Simulation summary

When LaScTa2O8 in P2 is calculated with DFT (r2SCAN), the volume is 12.8 Å³ per atom.
We ran DFT-PBEsol on orthorhombic AlCo3Mn2 in Cmmm, No. 65 and found that its lattice constant a is 3.953 Å, its lattice constant b is 11.87 Å, its lattice constant c is 2.843 Å, its density is 7.811 g/cm³, its mean distance to the nearest neighbour is 2.422 Å and its shortest distance between two atoms is 2.419 Å.
When monoclinic Cl4F2Rb2V(110) surface in C2/m, No. 12 (5.6-Å-thick slab) is calculated with DFT-PBEsol, the electron affinity is 5.08 eV.
When tetragonal GaPt5Zn4(101) surface in P4/mmm, No. 123 (8.4-Å-thick slab) is calculated with DFT-PBEsol, the density of states within about 0.2 eV of the Fermi level is 0.286 states/eV per atom.
When t-zirconium dioxide is calculated with WC, the volume is 11.1 Å³ per atom. As measured, it has a volume of 11.13 Å³/atom (diffraction).
We ran PET-MAD-S 1.6 (machine-learned potential) on orthorhombic AsCaMgSbSr in Cmc21, No. 36 (remark: without LO-TO splitting) and found that its top optical phonon is 276 cm⁻¹.
We ran r²SCAN+rVV10 on an isolated sheet of triclinic AuCoF6 in P-1, No. 2 (2 layers thick) and found that its calculated band gap is 1.40 eV.
We ran DFT (r2SCAN) on a neutral phosphorus vacancy (next to 3 Al and 1 Ga) in trigonal Al3Ga2InP6 in P3m1, No. 156 (48 atoms/cell) and found that its largest spin moment on one atom is 0.086 μB.
We ran PET-OMat-S (machine-learned potential) on Mg2HfZrRh2Ga2 in P-4m2 and found that its volume is 17.2 Å³ per atom.
When rhombohedral AsPSc2(11-20) surface in R-3m, No. 166 (7.5-Å-thick slab) is calculated with r²SCAN+D3(BJ)+SOC, the work function is 4.22 eV.
We ran DFT-PBEsol on a neutral oxygen interstitial defect in monoclinic Ag9SrZn3 in C2/m, No. 12 (26-atom simulation cell, with respect to the elemental phases) (remark: doubtful: it relaxed to a cell whose proportions differ from the given one's by over 8%) and found that its defect formation energy is -1.73 eV.
We ran PET-OMAD-S (machine-learned potential) on tetragonal Au4Nb(101) surface in I4/mmm, No. 139 (8.6-Å-thick slab) and found that its surface energy is 1.55 J/m².
We ran hybrid DFT (HSE06) on a neutral scandium vacancy (14-fold site) in hexagonal Ga2NiSc6 in P-62m, No. 189 (27 atoms/cell) (remark: doubtful) and found that its net spin moment of the cell is 5.146 μB.
We ran hybrid DFT (HSE06) on a substitutional manganese impurity at the titanium site (site 1 of 3) in tetragonal C2HfN2Ti3 in P4mm, No. 99 (1-in-12 replacement) (remark: doubtful: it includes the strain energy of another functional's geometry) and found that its substitution energy is 2.85 eV.
We ran DFT-PBEsol on a neutral phosphorus vacancy (site 2 of 4) in monoclinic Al5In2P4Sb3 in Cm, No. 8 (70-atom simulation cell, with respect to the elemental phases) and found that its defect formation energy is 3.09 eV.
We ran DFT-PBEsol on tetragonal AuGa2La3 in P4/mmm, No. 123 and found that its energy of formation is -0.61 eV per atom.